Calculated properties

- Mn$_{6}$InGaC$_{2}$ in Fm-3m, No. 225, under uniaxial strain of -1% in the [001] direction: PBEsol+DMFT maximum long-time d-shell magnetic moment in the paramagnetic phase 2.613 μ_B, largest instantaneous d-shell magnetic moment 3.046 μ_B
- CaScS$_{2}$ in R-3m, No. 166: DFT-PBEsol intrinsic resistivity at 300 K 22 uOhm cm
- TaTiB$_{4}$ in P6/mmm, No. 191: HSEsol+SOC density of electronic states g(E) within roughly 0.2 eV on either side of the Fermi level 0.193 states/eV per atom
- SnGeBi$_{2}$Te$_{5}$ in R3m, No. 160, under uniaxial strain of +2.4% in the [1-100] direction: r²SCAN0 theoretical direct band gap 0.858 eV
- Rb$_{2}$Ga$_{2}$Br$_{5}$Cl in P1, No. 1: DFT-PBEsol theoretical band gap 3.1 eV
- Pb$_{8}$S$_{3}$Se$_{4}$Te in R3m, No. 160: PET-MAD-S 1.6 (machine-learned potential) elastic stiffness c44 38.49 GPa, Poisson's ratio (Voigt–Reuss–Hill average) 0.292, longitudinal wave speed c$_{L}$ in a polycrystal 3.218 km s⁻¹, transverse wave speed c$_{T}$ in a polycrystalline solid 1.744 km s⁻¹, Debye temperature derived from elastic moduli 188.3 K
- Mg$_{2}$NiAu in Fm-3m, No. 225, keeping the Mg$_{2}$NiCu lattice: DFT-r2SCAN magnetic moment per atom 0.0 μB per atom
- TaPdGe in P-6m2, No. 187: DFT-PBEsol lowest zone-center optical phonon frequency (negative if imaginary) 81.06 cm^-1, e-ph resistivity at room temperature (I ∥ ab) 48.47 uOhm cm, e-ph resistivity at room temperature (I ∥ c) 47.02 uOhm cm, electron-phonon coupling strength λ 0.723, 300 K electron mean free path 2.898 nm
- SiP in P6$_{3}$/mmc, No. 194: DFT (LDA) (remark: doubtful: it includes the strain energy of another functional's geometry) ΔE$_{f}$ 0.0 eV/atom; vs experimental value: SiP (Cmc21): formation enthalpy -61.9 kJ/mol (298 K)
- YZrN2 in P4/mmm: vdW-DF-cx ΔE$_{f}$ -2.2 eV/atom
- Ti2TaBi in P4/mmm: RPA@r²SCAN ΔE$_{f}$ -0.2 eV/atom
- MgCd$_{2}$Te$_{3}$ in Cmc2$_{1}$, No. 36, under uniaxial strain of -1.5% in the [001] direction: TM volume 34 Å^3/atom
- LiInS$_{2}$ in P3m1, No. 156: DFT-PBEsol ε(0) 15
- CrB in Pnma, No. 62: DFT-HSE06 theoretical band gap 0.0 eV; vs experimental value: CrB (orthorhombic, Bf type, Cmcm): band gap 0 eV (metallic, no gap)
- LaPdGe2Si in I4mm, -2% biaxial strain in the (100) plane: DFT-PBEsol lowest zone-center optical phonon frequency (negative if imaginary) 96.33 cm^-1
- Zr$_{6}$Ge$_{2}$Al in P-62m, No. 189: DFT-PBEsol (remark: without LO-TO splitting) maximum zone-center phonon frequency (no LO-TO splitting) 391 cm^-1
- Zr2Si3C4Ge in I-4m2: DFT-PBEsol lowest zone-center optical phonon frequency (negative if imaginary) 57.15 cm^-1
- RbAs in Cmcm, No. 63: HSE03 density of electronic states g(E) within roughly 0.2 eV on either side of the Fermi level 0.428 states/eV per atom, Fermi-surface average of v$_{F}$ 4.152 10⁵ m/s
- CsRbIn2O4 in I-4: r²SCAN+D4 electron effective mass 0.36 m₀
- L12 MnNi$_{3}$ in Pm-3m, No. 221, under uniaxial strain of -2% in the [001] direction: DFT-r2SCAN (remark: without LO-TO splitting) maximum zone-center phonon frequency (no LO-TO splitting) 306 cm^-1
- CdMgZnSSe$_{2}$ in Cc, No. 9: WC volume 24 Å^3/atom
- Ag$_{3}$Y$_{6}$Al$_{2}$In in Immm, No. 71: DFT-PBEsol Debye temperature derived from elastic moduli 261.9 K
- PF$_{5}$ in P6$_{3}$/mmc, No. 194, P = 1.5 GPa: PET-MAD-S 1.6+D3(BJ) (machine-learned potential) lowest zone-center optical phonon frequency (negative if imaginary) 55.67 cm^-1
- CuAlCl$_{4}$ in I-4, No. 82: DFT-PBEsol (remark: without LO-TO splitting) maximum zone-center phonon frequency (no LO-TO splitting) 468 cm^-1
- CdZn$_{4}$SeTe$_{4}$ in R3m, No. 160: PET-OMat-S (machine-learned potential) (remark: without LO-TO splitting) maximum zone-center phonon frequency (no LO-TO splitting) 208 cm^-1
- InP in Cmc21: PET-OMAD-S (machine-learned potential) volume 25 Å^3/atom; vs experimental value: InP (F-43m): volume 25.03 Å³/atom (diffraction)
- RuNiAl$_{2}$ in Cmmm, No. 65: DFT-PBEsol Debye temperature derived from elastic moduli 575.0 K
- TaNb2MoP4 in Pmm2: r²SCAN+D3(BJ)-ATM ΔE$_{f}$ -1.0 eV/atom
- tetragonal Fe2B in I4/mcm: PBEsol+DMFT maximum long-time d-shell magnetic moment in the paramagnetic phase 1.050 μ_B, largest instantaneous d-shell magnetic moment 2.020 μ_B, mass enhancement factor 2.426
- delafossite ScCuO$_{2}$ in R-3m, No. 166, biaxial ε$_{∥}$ = +0.5%, (11-20) plane: DFT-HSE06 cell parameter a 3.232 angstrom, length of lattice vector c 17.14 angstrom, crystallographic density D$_{x}$ 4.534 g/cm3, mean distance to the closest neighbouring atom 1.909 angstrom, minimum distance from O to its nearest neighbors 1.839 angstrom, d$_{max}$ from O to its first coordination shell 1.839 angstrom; vs experimental value: unstrained ScCuO2 (delafossite, R-3m): a = 3.22, c = 17.099 Å
- W$_{8}$NbMo in P-1, No. 2, biaxial ε$_{∥}$ = -4.5%, (001) plane: DFT (LDA) density of electronic states g(E) within roughly 0.2 eV on either side of the Fermi level 0.459 states/eV per atom
- CsTaO3 in Cmmm: DFT-r2SCAN (remark: doubtful) hole effective mass m$_{h}$* harmonically averaged over directions 1.935 m₀